Computed values

With HSE06+D3, we obtain for Ga2GeSe (I-42d, no. 122) a net spin moment of 0.00 Bohr magnetons per atom.
With DFT-HSE06, we obtain for Be15MoO16 (Cm, no. 8) a calculated band-gap energy of 2.77 eV.
With DFT-r2SCAN, we obtain for Ca2Zn3Ga (Cm, no. 8) a net spin moment of 0.00 Bohr magnetons per atom.
With DFT-r2SCAN, we obtain for Mn2Fe3Co6Ge (Immm, no. 71) a volume per atom of 11.5 Å3/atom.
With an estimate of Ce³⁺'s light (PBEsol ΔSCF and a learned potential's force constants), we obtain for gadolinium oxyorthosilicate (Gd2SiO5) (P21/c, no. 14) a Ce(III) luminescence Stokes shift (est.) of 0.14 eV and an estimated FWHM of each of the two Ce³⁺ emission bands at 300 K of 156 meV.
Calculations on KAlTe2(110) (I4/mcm, no. 140) with r2SCAN+rVV10 (remark: about 2.3 eV more on a face of like energy) yield a semi-local DFT electron affinity (EA) of 1.18 eV and an IE (semilocal DFT) of 3.27 eV.
With DFT-HSE06, we obtain for Cu16Mg7FeO32 (P1) a crystallographic density Dx of 4.58 g/cc and an energy above the convex hull of competing phases of 160 meV atom⁻¹.
Calculations on the (010) surface of brownmillerite Sr2In2O5 (Ima2) with DFT-r2SCAN yield a CO adsorption energy at a metal or metalloid cation site of -0.34 eV.